Computed values

Calculations on Ir₅Co in P4/mmm, no. 123 with DFT-HSE06 yield a magnetic moment per atom of 0.4 μ_B/atom.
Calculations on W₂SiGe in P2/m, no. 10 with DFT-r2SCAN yield an average volume per atom of 15 Å³/atom.
Calculations on tetragonal rutile tin dioxide (+3% biaxial strain in the (100) plane, other dimensions held) with PET-OMAD-S+D3(BJ) (machine-learned potential) (remark: without LO-TO splitting) yield a highest Γ-point phonon frequency of 673 cm-1. In experiments on unstrained SnO2 (rutile (cassiterite), P42/mnm), the highest zone-centre phonon is 773 cm⁻¹ (Raman).
Calculations on Cs₂Na₂STe in P4mm, no. 99 with DFT-HSE06 yield a computed energy band gap of 2.9 eV.
Calculations on NbMoCuAl₅ in Pmm2, no. 25 with vdW-DF (remark: doubtful: it includes the strain energy of another functional's geometry) yield an E_form of -0.3 eV per atom.
With WC, we obtain for Ba3La in P4/mmm a frequency of the lowest Γ-point optical mode (negative values denote imaginary frequencies) of 54.51 cm-1.
Calculations on LiCu2Si in Fm-3m with DFT-PBEsol yield a bulk modulus B_0 of 118 GPa.
Calculations on NaAg₄I₅ in I4/mmm, no. 139 with DFT-r2SCAN yield an E_form of -0.6 eV per atom.
Calculations on CsLi2F3 in I4/mmm with DFT-HSE06 yield an E_form of -2.9 eV per atom.
With DFT-PBEsol, we obtain for Nb₆RhNi in Pm3̄, no. 200 a frequency of the lowest Γ-point optical mode (negative values denote imaginary frequencies) of 108.6 cm-1, an electron-phonon coupling strength λ of 0.533 and a conduction-electron mean free path at 300 K of 2.875 nm.
With DFT-HSE06, we obtain for InAl₃P₃Bi in P3m1, no. 156 (at 3 GPa) a computed E_g^dir of 0.369 eV.
With DFT-r2SCAN, we obtain for Ca₃ZnO₄ in Cmmm, no. 65 (-2.4% uniaxial strain along [001]) an average volume per atom of 13 Å³/atom.
With DFT-PBEsol, we obtain for ScSnTe in P4/nmm, no. 129 (-1% biaxial strain in the (001) plane) an average volume per atom of 24 Å³/atom.
Calculations on Mg₂SnS₃O in Cm, no. 8 with DFT-HSE06 yield a computed energy band gap of 1.3 eV.
Calculations on CuHg₂AlSe₄ in I4̄2m, no. 121 with PET-OMAD-S (machine-learned potential) yield a bulk modulus B_0 of 59 GPa.
Calculations on Nb₂Ti₂GeSi in P4mm, no. 99 with DFT-r2SCAN yield a DOS near E_F (about ±0.2 eV) of 0.594 states/eV per atom.
With DFT (LDA), we obtain for Cu₅Ge in R32, no. 155 an average volume per atom of 12 Å³/atom.
With PET-OMAD-S (machine-learned potential), we obtain for CdPbSn₂Te₄ in P2/m, no. 10 an E_form of -0.3 eV per atom.
Calculations on Sc2NiAs in Amm2 (-3% biaxial strain in the (001) plane) with PBEsol+DMFT yield a maximum PM-phase persistent d-shell moment of 0.050 Bohr magnetons, a largest instantaneous d-shell magnetic moment of 1.017 Bohr magnetons and a quasiparticle mass renormalization of 1.070.
Calculations on CsKRb₂Li₄Te₄ in I4mm, no. 107 (+1.5% biaxial strain in the (001) plane, other dimensions held) with DFT-HSE06 yield a computed energy band gap of 3.0 eV.
With HSEsol, we obtain for In₄Al₂NSb₅ in Pm, no. 6 a computed energy band gap of 0.0 eV.
Calculations on ZnInPS in R3m with DFT-r2SCAN yield a frequency of the lowest Γ-point optical mode (negative values denote imaginary frequencies) of 61.27 cm-1.
With rev-vdW-DF2, we obtain for K₃LaBr₆ in C2/m, no. 12 an E_form of -2.1 eV per atom.
With DFT-HSE06, we obtain for Hf₂IrCo₃ in R3̄m, no. 166 (remark: doubtful: the cells may be in different spin or electronic states, so their differences needn't come from the stated change) an average volume per atom of 15 Å³/atom.
Calculations on Si₅C in I4̄m2, no. 119 (at 10 GPa) with DFT-r2SCAN yield an a of 3.487 Å, a cell parameter along the c axis of 15.09 Å, a ρ_calc of 2.760 g/cm3, a ⟨d_NN⟩ of 2.111 Å, a shortest Si nearest-neighbour distance of 1.989 Å and a longest center-to-vertex distance in the Si coordination polyhedron of 2.248 Å.
Calculations on CdAg in P4/nmm, no. 129 (on the lattice of AuAg) with HSEsol (remark: doubtful: the k-mesh, or the interpolation on it, may be too coarse) yield a DOS near E_F (about ±0.2 eV) of 0.251 states/eV per atom and a mean magnitude of the group velocity on the Fermi surface of 12.25 10⁵ m/s.
Calculations on PdAu₂ in C2/m, no. 12 with EAM (force field) (remark: without LO-TO splitting) yield a highest Γ-point phonon frequency of 154 cm-1.
With PET-OMAD-S+D3(BJ) (machine-learned potential), we obtain for GaBNAs in P6̄m2, no. 187 a frequency of the lowest Γ-point optical mode (negative values denote imaginary frequencies) of -116.0 cm-1.
With HSEsol, we obtain for IrRuPt₂O₈ in Immm, no. 71 (remark: doubtful) an average volume per atom of 10 Å³/atom.
Calculations on Cu2STe in R3m with DFT-HSE06 (remark: doubtful: it relaxed to a cell whose proportions differ from the given one's by over 8%) yield an E_form of -0.1 eV per atom.
Calculations on LaScGa₂ in P4/mmm, no. 123 (+1% uniaxial strain along [001]) with mBEEF yield a DOS near E_F (about ±0.2 eV) of 0.588 states/eV per atom, a mean magnitude of the group velocity on the Fermi surface of 3.978 10⁵ m/s, an E_strained − E_unstrained of 1.462 meV/atom and a tension-positive uniaxial stress of 1.674 GPa.
With DFT-HSE06, we obtain for 2H-vanadium ditelluride a magnetic moment per atom of 0.3 μ_B/atom.